DFT results

In the lab, unstrained MnC2O6 (C2/c) shows a volume of 14.68 Å³/atom (diffraction). Calculations on MnC2O6 (P21/c) (-1.2% biaxial strain in the (001) plane) with PBE+D3(BJ) yield a volume of 13.8 Å³/atom.

With DFT (PBE), we obtain for Bi2Ag3Rb3 (#187) a volume of 37.8 Å³/atom.

Calculations on L12 AuAg3 (#221) with DFT (LDA) yield a volume of 16.2 Å³/atom.

Calculations on NbTaZrN3 (#38) (+1.5% uniaxial deformation along [100]) with DFT (PBEsol) yield a volume of 10.9 Å³/atom.

In the lab, unstrained TiO2 (P42/mnm) shows a volume of 10.38 Å³/atom (diffraction). With DFT (PBEsol), we obtain for rutile TiO2 (+0.75% uniaxial deformation along [001]) a volume of 10.3 Å³/atom.

Calculations on KCo2Zn9 (P6/mmm) with DFT (LDA) yield a volume of 16.2 Å³/atom.

Calculations on Mo4S2Se3Te3 (#156) with rVV10 yield a volume of 22.4 Å³/atom.

With DFT (PBE), we obtain for CuAu-ordered GaP0.5As0.5 (#115) a volume of 22.3 Å³/atom.

With GFN1-xTB (tight binding), we obtain for Ge2SiC (#156) (at 1 gigapascals) a volume of 17.7 Å³/atom.

Calculations on PbAg2GeTe4 (#40) ((001) biaxial strain, ε = -0.8%) with AM05 yield a volume of 30.5 Å³/atom.

With rVV10, we obtain for GeBi3SbTe7 (#156) a volume of 34.4 Å³/atom.

Measurements on InN (P63mc) find a volume of 15.39 Å³/atom (diffraction). With optB88-vdW, we obtain for B1 InN a volume of 13.2 Å³/atom.

Calculations on Nb2ZrCN2 (#71) with DFT (PBE) yield a volume of 11.4 Å³/atom.

Calculations on CrMo3O12 (Pm) with rev-vdW-DF2 yield a volume of 12.5 Å³/atom.

With DFT (PBE), we obtain for Pb3Si5Ge8 (#25) a volume of 25.8 Å³/atom.

When NaO4Cl (Cmcm) is measured, the volume is 13.58 Å³/atom (diffraction). With DFT (PBEsol), we obtain for orthorhombic NaO4Cl (Cmcm) a volume of 13.7 Å³/atom.